First-principles data

With DFT (r2SCAN), we obtain for ScZnAl (space group Immm, orthorhombic) a formation energy of -0.47 eV/atom.

With r2SCAN+rVV10, we obtain for C10H9Br4N3Pt (space group P21/m) a formation energy of -0.12 eV/atom.

With r2SCAN+rVV10, we obtain for K4Np3PuSe8 (space group R-3m, rhombohedral) a formation energy of -1.82 eV/atom.

With r2SCAN+U, we obtain for K2Sr3Mn2(P2O7)3 (space group P21, monoclinic) a formation energy of -2.80 eV/atom.

With DFT (r2SCAN), we obtain for ScMgRhPd (space group F-43m) a formation energy of -0.84 eV/atom.

Calculations on Mg6Bi2AsN (space group Fm-3m, cubic) with DFT (r2SCAN) yield a formation energy of -0.54 eV/atom.

With DFT (r2SCAN), we obtain for ScTi2Ga4 (space group I4/mmm, tetragonal) a formation energy of -0.58 eV/atom.

Calculations on MnSn3 (space group Cmce) with DFT (r2SCAN) yield a formation energy of 0.05 eV/atom.

With DFT (r2SCAN), we obtain for FrK2Ho(PO4)2 (space group P-3m1, trigonal) a formation energy of -2.81 eV/atom.

With r2SCAN+rVV10, we obtain for Cs2Ac2US6 (space group C2/m, monoclinic) a formation energy of -2.05 eV/atom.

With r2SCAN+rVV10, we obtain for RbLiCe2S4 (space group Cmcm, orthorhombic) a formation energy of -2.11 eV/atom.

Calculations on sodium hexachlorohafnate (Na2HfCl6) (space group R-3, rhombohedral) with r2SCAN+rVV10 yield a formation energy of -2.19 eV/atom. In experiments on Na2HfCl6 (phase not stated), the formation enthalpy is -1857 kJ/mol (298 K).

With DFT (r2SCAN), we obtain for Au5In (space group C2/m, monoclinic) a formation energy of -0.09 eV/atom.

With DFT (r2SCAN), we obtain for SrZn2 (space group P6/mmm, hexagonal) a formation energy of -0.24 eV/atom.

With DFT (r2SCAN), we obtain for Zr2Pt9Zn (space group P4/mmm, tetragonal) a formation energy of -0.89 eV/atom.

With r2SCAN+rVV10, we obtain for CsCePdTe3 (space group Cmcm, orthorhombic) a formation energy of -1.14 eV/atom.

With DFT (r2SCAN), we obtain for K2LuIrO6 (space group Fm-3m, cubic) a formation energy of -1.89 eV/atom.

With DFT (r2SCAN), we obtain for Ca4MgCu (space group F-43m, cubic) a formation energy of -0.06 eV/atom.

Calculations on C14H19N3 (space group P21) with r2SCAN+rVV10 yield a formation energy of -0.05 eV/atom.

With DFT (r2SCAN), we obtain for Sc2MgAu4In (space group R-3m, rhombohedral) a formation energy of -0.74 eV/atom.

With DFT (r2SCAN), we obtain for ZrNi (space group Pnma) a formation energy of -0.45 eV/atom. As measured, ZrNi (Cmcm) has a formation enthalpy of -97.1 kJ/mol (powder, calorimetry).

Calculations on Ni2CuAl4 (space group R-3m, rhombohedral) with DFT (r2SCAN) yield a formation energy of -0.49 eV/atom.

Calculations on Ti12AgIn3 (space group P4/mmm, tetragonal) with DFT (r2SCAN) yield a formation energy of -0.12 eV/atom.

With r2SCAN+U+rVV10, we obtain for CeVI6 (space group P-31m, trigonal) a formation energy of -1.07 eV/atom.

With DFT (r2SCAN), we obtain for ZrTaGa (space group Fmmm, orthorhombic) a formation energy of -0.43 eV/atom.

Calculations on Cs2LiPuBr6 (space group P-3m1, trigonal) with r2SCAN+U yield a formation energy of -2.00 eV/atom.

Calculations on TiVCu (space group P4/nmm) with DFT (r2SCAN) yield a formation energy of -0.10 eV/atom.

Calculations on Zr3Co2Ga4 (space group P-6) with DFT (r2SCAN) yield a formation energy of -0.58 eV/atom.

Calculations on InSnF3 (space group Cm, monoclinic) with r2SCAN+rVV10 yield a formation energy of -2.18 eV/atom.

With DFT (r2SCAN), we obtain for Y2PdGe2 (space group C2/m) a formation energy of -1.01 eV/atom.

With DFT (r2SCAN), we obtain for Cr3NiRh6 (space group P21/m, monoclinic) a formation energy of -0.10 eV/atom.

Calculations on V2O4F (space group Cc, monoclinic) with r2SCAN+U yield a formation energy of -2.44 eV/atom.